First-principles data

compound; symmetry; system; functional; remark; result; measured
tetragonal chromium niobate; I41md; -; PBE+U; -; highest spin magnetic moment among all atomic sites 2.930 μ_B; -
trigonal selenium; P3221; +2.25% shear, axes [1-100] and [0001]; HSE06; -; computed energy band gap 1.03 eV; unstrained Se (grey (trigonal), P3121): band gap = 1.8 eV
rock-salt vanadium monoxide; Fm-3m; -; PBE; not the ground state; ΔHf -1.46 eV/atom; formation enthalpy = -432 kJ/mol (cubic)
HfO2; Fm-3m; on the lattice of CeO2; r²SCAN+rVV10; -; computed energy band gap 3.65 eV; HfO2 (phase not stated): band gap = 5.6 eV (approximate, gate dielectric)
hexagonal-diamond germanium; P63/mmc; +0.5% [11-20] uniaxial strain; PET-MAD-S 1.6 (machine-learned potential); -; cell volume per atom 23.1 A^3/atom; unstrained Ge (Fd-3m): volume = 22.63 Å³/atom (298 K, diffraction)
cubic Co2Ta4C; Fd-3m; -; PBE; -; cell volume per atom 14.1 A^3/atom; -
trigonal ordered Cd0.5Zn0.5S0.5Se0.5; P3m1; -2.4% (0001) biaxial strain; PBE; -; "energy relative to the unstrained structure 9.938 meV/atom; avg. in-plane stress (+ = tension) -2.578 GPa"; -
monoclinic GeSn2N4; P21/m; -; PBE; -; "theoretical density 5.565 g/cm³; average nearest-neighbour interatomic distance 1.942 Å; a-axis lattice constant 8.621 Å; b 3.342 Å; c-axis lattice parameter 8.691 Å; lattice angle β of the conventional cell 119.3 °"; -
monoclinic ThCN; C2/m; -2% (100) biaxial strain; r2SCAN; -; "a-axis lattice constant 7.126 Å; b 3.892 Å; c-axis lattice parameter 7.221 Å; theoretical density 8.603 g/cm³; average nearest-neighbour interatomic distance 1.989 Å; shortest C–neighbor distance in the first coordination shell 1.251 Å"; -
tetragonal ordered Sc0.4In0.2Al0.4N; I4/mmm; -; optB88-vdW; -; hole conductivity effective mass (directional harmonic mean) 0.343 m₀; -
hexagonal NiKAs3O9; P-6c2; -; r2SCAN; -; highest spin magnetic moment among all atomic sites 1.720 μ_B; -
NbSi; Cmmm; -; PBEsol; -; "DOS near EF (about ±0.2 eV) 0.518 states/eV per atom; average band velocity magnitude at EF 7.208 10⁵ m/s"; -
Cd5ZnS6; Cm; -; Stillinger-Weber (force field); -; cell volume per atom 23.9 A^3/atom; -
hexagonal ZrW9; P-6m2; -; PW91; doubtful: it includes the strain energy of another functional's geometry; ΔHf 0.51 eV/atom; -
monoclinic Ga3CdZn2Sc3O12; Cm; -1% [010] uniaxial strain; PBEsol; -; "energy relative to the unstrained structure 0.651 meV/atom; σ_uniaxial (tensile > 0) -1.652 GPa"; -
titanium dioxide(B); C2/m; -; HSE03; -; computed minimum direct band gap 4.246 eV; TiO2 (anatase, I41/amd): smallest direct gap = 3.98 eV (experiment quoted from earlier work)